Computed values

DFT (r2SCAN) predicts that orthorhombic SrPdIn [Pnma, #62] has a volume of 24.9 Å³ per atom. vdW-DF-cx predicts that Sc4PtNi2Sn [R-3m] has a volume of 17.5 Å³ per atom. DFT (PBEsol) gives Sr2MgPd4Sb3 [P-4m2] a volume of 22.3 Å³ per atom. DFT (r2SCAN) predicts that monoclinic SrSnSb$_{2}$O$_{8}$ [C2/m, #12] has a volume of 15.2 Å³ per atom. r2SCAN+D3(BJ) gives 1T-HfS$_{2}$ (-2% uniaxial strain along [0001]) a volume of 21.8 Å³ per atom. mBEEF gives cubic Bi$_{3}$AlO [Pm$\bar{3}$m, #221] a volume of 23.5 Å³ per atom. PET-OMat-S (machine-learned potential) predicts that monoclinic Ag$_{2}$CuIn$_{4}$ [C2/m, #12] (at 1 GPa) has a volume of 21.7 Å³ per atom. As measured, PtBi (P63/mmc) has a volume of 22.13 Å³/atom (diffraction). r2SCAN+SOC gives NiAs-type PtBi a volume of 23.0 Å³ per atom. DFT (PBEsol) predicts that monoclinic V$_{2}$FeCo$_{3}$ [C2, #5] has a volume of 11.0 Å³ per atom. DFT (PBEsol) predicts that BaCdAsF [P4/nmm] (-1.5% uniaxial strain along [001]) has a volume of 22.6 Å³ per atom. SevenNet-0 (machine-learned potential) predicts that rhombohedral SrRhF$_{6}$ [R$\bar{3}$m, #166] has a volume of 13.8 Å³ per atom. DFT (r2SCAN) predicts that rhombohedral NaZnSeH [R$\bar{3}$m, #166] has a volume of 18.2 Å³ per atom.